crystal; space group; theory; cell volume per atom [Å^3/atom]; experiment
CuPt7; Fm-3m; optB86b-vdW; 15.0; volume = 14.77 Å³/atom (diffraction)